Sc2PbSnO6 in R-3 was studied in BLYP, where its mean atomic volume equals 15.3 Å³/atom. Within vdW-DF2, ordered SiS0.5Te0.5Se in Cm, No. 8 (remark: doubtful) is found to have a mh* (harmonic average over directions) of 1.897 m_0. La2OTe2 in Ibam was studied in TM, where its formation energy per atom equals -2.36 eV/atom. hexagonal WC in P-6m2, No. 187 (+0.8% uniaxial deformation along [0001]) was studied in SevenNet-0 (machine-learned potential) (remark: without LO-TO splitting), where its highest optical phonon frequency at Γ equals 457 cm-1. CaCoMnGe2 in I-4m2, No. 119 was studied in DFT (r2SCAN) (remark: doubtful), where its formation energy per atom equals -0.44 eV/atom. Within mBEEF, NaLiRaSnSe4 in I-4, No. 82 is found to have a mean atomic volume of 29.7 Å³/atom. Within MS-B86bl, LaB2C2 in P4/mbm, No. 127 is found to have a mean atomic volume of 11.6 Å³/atom. In the lab, LaB2C2 (P4/mbm) shows a volume of 11.55 Å³/atom (diffraction). In4Al3Sb3As4 in R3m, No. 160 was studied in PET-OMat-S (machine-learned potential), where its mean atomic volume equals 29.7 Å³/atom. Within DFT (PBEsol), Ca2SeH2 in P-3m1, No. 164 is found to have a computed minimum direct energy gap of 2.500 eV. ordered Cd0.5Mg0.5S0.5Se0.5 in R3m, No. 160 ((0001) plane strained biaxially by +1.5%, remaining dimensions unchanged) was studied in r²SCAN+rVV10+SOC, where its computed band gap equals 1.52 eV. Cr2PtAu5 in I4/mmm, No. 139 was studied in DFT (r2SCAN), where its density equals 16.04 g/cc, its nearest-neighbor distance averaged over all atoms equals 2.858 Å, its lattice constant a equals 5.753 Å, its c-axis length equals 8.031 Å and its average distance from the Pt site to its 12 nearest neighbors equals 2.864 Å. Within DFT (LDA), NbVMn2 in Fm-3m, No. 225 is found to have a mean atomic volume of 12.3 Å³/atom. Within DFT (r2SCAN), ordered ZnS0.2Se0.6Te0.2 in Imm2, No. 44 (remark: without LO-TO splitting) is found to have a highest optical phonon frequency at Γ of 292 cm-1. ordered In0.5Ga0.5P0.5As0.5 in P3m1, No. 156 (-1.6% biaxial strain parallel to (10-10)) was studied in DFT (r2SCAN), where its c-axis length equals 19.90 Å, its density equals 5.078 g/cc, its nearest-neighbor distance averaged over all atoms equals 2.447 Å, its minimum distance from P to its nearest neighbors equals 2.347 Å, its distance from P to its farthest first-shell neighbor equals 2.538 Å and its lattice strain Δd/d0 of the (10-10) planes equals 1.072 %. Within DFT (r2SCAN), ordered Mg0.25Zn0.75S0.75Te0.25 in Pmn21, No. 31 is found to have a formation energy per atom of -1.01 eV/atom. Within DFT (r2SCAN), CaAg2Sn2 in Fmmm, No. 69 is found to have an electronic density of states near the Fermi level (within about 0.4 eV) of 0.352 states/eV per atom and a highest Gamma-point phonon wavenumber of the calculated cell of 197.5 cm-1. Within CHGNet 0.3.0+D3(BJ) (machine-learned potential), ordered W0.75Mo0.25S1.25Se0.75 in P3m1, No. 156 is found to have a mean atomic volume of 18.3 Å³/atom. Within PET-MAD-S 1.6 (machine-learned potential), TaSc2Ru3 in P4/mmm, No. 123 is found to have an elastic constant C44 of 66.45 GPa, a νH of 0.247, a longitudinal sound speed in the polycrystalline material of 5.263 km s⁻¹, a transverse wave speed cT in a polycrystalline solid of 3.052 km s⁻¹ and a Debye characteristic temperature from elastic data of 398.1 K. Within DFT (r2SCAN), TiAl2 in Cmmm, No. 65 (+2.25% shear, axes [100] and [001]) is found to have a lowest optical-branch frequency at the BZ center (negative for an imaginary mode) of 225.0 cm-1. Within PET-OMat-S (machine-learned potential), BaPt3Si2 in P6/mmm (remark: without LO-TO splitting) is found to have a highest optical phonon frequency at Γ of 307 cm-1. Within DFT (r2SCAN), Sc2O2S in P-3m1 (+1.5% biaxial strain in the (0001) plane) is found to have a mean atomic volume of 13.9 Å³/atom. In the lab, unstrained Sc2O2S (P63/mmc) shows a volume of 13.43 Å³/atom (diffraction). Within hybrid DFT (HSE06), ScRh2PtB in P4/mmm, No. 123 is found to have a computed band gap of 0.00 eV. Within DFT (r2SCAN), CsNaSe in P-6m2, No. 187 (at the lattice parameters of CsNaS) is found to have a nearest-neighbor distance averaged over all atoms of 3.045 Å and an average distance from the Se site to its 3 nearest neighbors of 2.707 Å. ordered MoSe1.5Te0.5 in P-6m2, No. 187 was studied in TPSSh, where its computed band gap equals 0.91 eV. As measured, MoSe1.5Te0.5 (alloy, P63/mmc) has an optical gap of 1.42 eV (1 layer, photoluminescence peak). Within DFT (PBEsol), ordered Ge0.75Si0.25 in P-4m2, No. 115 (at 6 GPa) is found to have a lowest optical-branch frequency at the BZ center (negative for an imaginary mode) of 65.12 cm-1. Zr2VFe3 in R-3m, No. 166 was studied in hybrid DFT (HSE06) (remark: doubtful: it includes the strain energy of another functional's geometry), where its formation energy per atom equals -0.14 eV/atom. Within DFT (LDA), CaAl2S4 in I422 is found to have a mh* (harmonic average over directions) of 1.123 m_0. Al2InGaNSb3 in Amm2, No. 38 was studied in PET-MAD-S 1.6 (machine-learned potential), where its formation energy per atom equals -0.09 eV/atom. Within GFN1-xTB (tight binding), ordered Sn0.2Si0.4Ge0.4 in Cm, No. 8 is found to have a mean atomic volume of 24.6 Å³/atom. Within AM05, SnPb3S3Se in Cm, No. 8 is found to have a mean atomic volume of 25.9 Å³/atom. WN2 in P-6m2, No. 187 ((10-10) plane strained biaxially by +2.4%, remaining dimensions unchanged) was studied in DFT (r2SCAN) (remark: without LO-TO splitting), where its highest optical phonon frequency at Γ equals 938 cm-1. Within hybrid DFT (HSE06), Ga2AlBP4 in P3m1, No. 156 (+3% biaxial strain parallel to (10-10)) is found to have a lowest optical-branch frequency at the BZ center (negative for an imaginary mode) of 76.25 cm-1.